First-principles data

compound & space group & system & method & calculated energy gap [eV] & experiment \\
\hline
chalcopyrite AGS & I$\bar{4}$2d & - & HSE06 hybrid DFT & 2.3 & band gap 2.7 eV (77 K, photoluminescence excitation) \\
MgHgTeSe & Cm & - & B1WC & 1.3 & - \\
TaGaSeCl$_4$ & C2 & - & HSE06 hybrid DFT & 2.6 & - \\
ordered SnS$_{1.5}$Se$_{0.5}$ & P3m1 & - & rev-vdW-DF2 & 0.0 & - \\
PbBiF5 & C2/c & - & LC-ωPBE & 9.6 & - \\
ordered In$_{0.6}$Al$_{0.4}$P$_{0.6}$As$_{0.4}$ & R3m & 6 GPa & rSCAN & 1.1 & - \\
ordered Cd$_{0.25}$Hg$_{0.25}$Zn$_{0.5}$Se & Amm2 & - & HSE06 hybrid DFT & 1.3 & - \\
wurtzite AlN & P63mc & +4.5% shear strain between [1-100] and [11-20] & r2SCANh & 5.6 & unstrained AlN (2H, P63mc): band gap 6.2 eV (direct) \\
BeZn$_2$STe$_2$ & P6$_3$mc & (11$\bar{2}$0)-plane biaxial strain: +1.5% & HSE06 hybrid DFT & 1.3 & - \\
K4Cu4Se3S & Imm2 & - & v2-sregTM & 0.4 & - \\
ordered AlAs$_{0.25}$Sb$_{0.75}$ & P$\bar{4}$m2 & uniaxial strain ε = -2% along [100] & HLE17 & 1.4 & - \\
Na$_2$SrSiO$_4$ & I$\bar{4}$2m & - & evGW@r2SCAN & 7.5 & - \\
Sc$_2$ZnGeO$_6$ & R3 & shear strain of +1.8% between the [11$\bar{2}$0] and [1$\bar{1}$00] directions & DFT-LDA & 3.4 & - \\
V2AlO & P63/mmc & - & HSE06 hybrid DFT & 0.0 & - \\
Cs$_2$SeI$_4$ & I4/mmm & (001)-plane biaxial strain: -2.4% & r2SCAN meta-GGA & 1.7 & - \\
InAl2P3 & Imm2 & at 2 GPa & r2SCAN meta-GGA & 1.8 & - \\